Calculations on tin tetrafluoride (SnF4) in #15 (at 2 GPa) with HISS yield a calculated minimum direct band gap of 6.756 eV.
Calculations on C6N6O3 in P21 with HISS yield a calculated minimum direct band gap of 4.327 eV.
With HSE06, we obtain for KCuS in #63 a calculated minimum direct band gap of 1.673 eV.
With evGW0@r²SCAN, we obtain for HgMg4Se2Te3 in #160 (-1.6% uniaxial strain along [11-20]) a calculated minimum direct band gap of 1.784 eV.
Calculations on β-cristobalite SiO2 in I-42d (+2.4% biaxial strain in the (100) plane, other dimensions held) with HSE06 yield a calculated minimum direct band gap of 7.310 eV, a total energy per atom referenced to zero strain of 5.582 meV per atom and a ⟨σ_∥⟩ (tension positive) of 2.753 GPa. As measured, unstrained SiO2 (P42/mnm) has an optical gap of 8.75 eV (single crystal, 290 K, optical absorption threshold).
Calculations on CuBiO2 in #28 with LDA yield a calculated minimum direct band gap of 1.075 eV.
Calculations on AuCuBi2O2S2 in P-4m2 (on the lattice of AgCuBi2O2S2) with revTPSS yield a calculated minimum direct band gap of 0.457 eV.
With DD-r²SCANH, we obtain for Pb2HgSnS4 in #166 a calculated minimum direct band gap of 0.707 eV.
Calculations on NaLiGeTeO6 in R3 with r²SCAN yield a calculated minimum direct band gap of 4.127 eV.
With PBEsol+D3(BJ), we obtain for germanium diselenide (GeSe2) in #122 (-0.5% biaxial strain in the (110) plane) a calculated minimum direct band gap of 1.790 eV. Experiment gives unstrained GeSe2 (P21/c) a band gap of 2.5 eV (crystalline).
With GW (G₀W₀@PBE), we obtain for Mo2SSe3 in #156 (-1.5% biaxial strain in the (0001) plane) a calculated minimum direct band gap of 1.639 eV.
With HSE06+D3, we obtain for C2H6Hg in #14 a calculated minimum direct band gap of 5.368 eV.
With HSE06, we obtain for Ca3GeO5 in #215 a calculated minimum direct band gap of 4.154 eV and a directionally averaged hole effective mass (harmonic mean) of 2.089 m0.
With HSE06+D3, we obtain for Ti4SnS10 in #12 (+2.4% biaxial strain in the (001) plane) a calculated minimum direct band gap of 1.081 eV, a total energy per atom referenced to zero strain of 5.294 meV per atom and a ⟨σ_∥⟩ (tension positive) of 1.879 GPa.
Calculations on Sc2PbZrO6 in #146 with HSE06 yield a calculated minimum direct band gap of 4.352 eV and a median photon energy hν for optical transitions of 8.151 eV.
With HSE06, we obtain for Lu3CuO6 in #2 (+3% uniaxial strain along [010]) a calculated minimum direct band gap of 2.101 eV.
With GGA-PBEsol, we obtain for Zr2Pt2S7Se in #8 (at 4 GPa) a calculated minimum direct band gap of 0.769 eV.
With HSE06, we obtain for ZnSi2O5 in #15 a calculated minimum direct band gap of 5.864 eV.
Calculations on Al6Sn5 in #167 with r²SCAN+D3(BJ) yield a calculated minimum direct band gap of 0.441 eV.
With HSE06+D3, we obtain for CF5NS2 in #2 a calculated minimum direct band gap of 4.833 eV.
Calculations on NaAl2S3I in Cm with LDA yield a calculated minimum direct band gap of 2.311 eV.
With HSE06, we obtain for Li2CaNb2O7 in #139 a calculated minimum direct band gap of 3.498 eV.
Calculations on Pb2SeBr2 in #166 (-3.6% uniaxial strain along [1-100]) with HSE06 yield a calculated minimum direct band gap of 2.018 eV.
With HSE06+D3, we obtain for krypton (Kr) in #225 a calculated minimum direct band gap of 8.644 eV, a G_VRH of 0.88 GPa, an isotropic Young's modulus in the Voigt–Reuss–Hill (VRH) scheme of 2.24 GPa, an elastic stiffness c11 of 2.30 GPa, an elastic stiffness c12 of 1.30 GPa and an elastic stiffness c44 of 1.29 GPa. When Kr (solid, Fm-3m) is measured, the band gap is 11.6 eV (single crystal).